With PET-OMat-S (machine-learned potential), we obtain for Pt₃Ag (space group Cmmm, orthorhombic) (-0.5% uniaxial strain along [001]) a cell volume per atom of 15.9 Å^3/atom. Experiment gives unstrained Pt3Ag (Pm-3m) a volume of 14.83 Å³/atom (diffraction).
With DFT-PBEsol, we obtain for ScNbO₄ (space group Pmn2₁, orthorhombic) (-3% uniaxial strain along [001]) a cell volume per atom of 11.2 Å^3/atom.
With MACE-MPA-0 (machine-learned potential), we obtain for La₂Ru₃Fe₃Si₄ (space group P2/m, monoclinic) (-1% uniaxial strain along [010]) a cell volume per atom of 16.1 Å^3/atom.
With DFT-PBE, we obtain for Mn₃Sn (space group I4/mmm, tetragonal) a cell volume per atom of 14.4 Å^3/atom. In the lab, Mn3Sn (P63/mmc) shows a volume of 15.77 Å³/atom (diffraction).
With PBE+D3(BJ), we obtain for Nb₂S₃Se (space group P3m1, trigonal) a cell volume per atom of 19.4 Å^3/atom.
With PBE+D3, we obtain for GeSiAs₂Cl₂ (space group C2, monoclinic) (+1.5% biaxial strain in the (001) plane) a cell volume per atom of 30.9 Å^3/atom.
Calculations on CaVAsO₆ (space group Cm, monoclinic) (-1% biaxial strain in the (001) plane) with PET-OMAD-S (machine-learned potential) yield a cell volume per atom of 14.4 Å^3/atom.
With DFT-PBEsol, we obtain for HfTi4N5 (space group I4/m) (-1.5% biaxial strain in the (100) plane) a cell volume per atom of 9.6 Å^3/atom.
Calculations on Mg₂HgS₂Se (space group P3m1, trigonal) with TPSS yield a cell volume per atom of 25.4 Å^3/atom.
With PBE+D3(BJ), we obtain for ZrTiSn₂Te₈ (space group P2/m, monoclinic) a cell volume per atom of 29.3 Å^3/atom.
Calculations on tetragonal WSi₂ (-1.5% uniaxial strain along [100]) with rSCAN yield a cell volume per atom of 13.3 Å^3/atom. When unstrained WSi2 (I4/mmm) is measured, the volume is 13.48 Å³/atom (diffraction).
With DFT-PBE, we obtain for CdZn₂O₃ (space group Cmc2₁, orthorhombic) a cell volume per atom of 13.8 Å^3/atom.